{"compound": "L11 CuNi", "method": "GGA-PBEsol", "atomic volume [Å3/atom]": 10.8}
{"compound": "PtHf3", "space_group": "P63/mmc, hexagonal", "system": "under 2.5 GPa pressure", "method": "GGA-PBE", "atomic volume [Å3/atom]": 19.6}
{"compound": "inverse Heusler CoMn2Ge", "system": "-0.5% [001] uniaxial strain", "method": "CHGNet 0.3.0 (machine-learned potential)", "atomic volume [Å3/atom]": 11.8}
{"compound": "In4Al2N3As3", "space_group": "Pmm2", "system": "-1% biaxial strain in the (001) plane", "method": "GGA-PBEsol", "atomic volume [Å3/atom]": 19.0}
{"compound": "CdPbTe2", "space_group": "P3m1, trigonal", "method": "SevenNet-l3i5 (machine-learned potential)", "atomic volume [Å3/atom]": 42.0}
{"compound": "η-Sn4Au", "space_group": "Ccce, orthorhombic", "system": "(100) plane strained biaxially by -3.6%", "method": "r²SCAN", "atomic volume [Å3/atom]": 24.3, "observed": "unstrained Sn4Au (Aea2): volume = 24.84 Å³/atom (diffraction)"}
{"compound": "anatase TiO2", "space_group": "I41/amd, tetragonal", "system": "under 6 GPa pressure", "method": "GGA-PBE", "atomic volume [Å3/atom]": 11.3, "observed": "TiO2 (I41/amd) at ambient pressure: volume = 11.36 Å³/atom (diffraction)"}
{"compound": "Nb2Zr2HfN5", "space_group": "R3m, rhombohedral", "system": "(0001) plane strained biaxially by -1.6%", "method": "GGA-PBE", "atomic volume [Å3/atom]": 11.3}
{"compound": "ordered AlP0.5As0.5", "space_group": "P3m1, trigonal", "method": "LDA", "atomic volume [Å3/atom]": 21.2}
{"compound": "PtAu", "space_group": "Pm-3m", "method": "r²SCAN", "atomic volume [Å3/atom]": 16.4}
{"compound": "ordered Ba0.5Sr0.5Hf0.5Ti0.5O3", "space_group": "F-43m, cubic", "system": "(110) plane strained biaxially by +1.2%", "method": "GGA-PBE", "atomic volume [Å3/atom]": 13.8}
{"compound": "rock-salt ZrC", "space_group": "Fm-3m, cubic", "method": "GGA-PBEsol", "atomic volume [Å3/atom]": 12.7, "observed": "volume = 12.98 Å³/atom (298 K, diffraction)"}